Li2Ba5W3O15 (P63mc): calculated and measured properties

Volume
- calculated, r²SCAN: 13.7 Å³/atom
- calculated, r2SCAN+rVV10: 13.49 Å³/atom
- expt.: 13.64 Å³/atom (diffraction)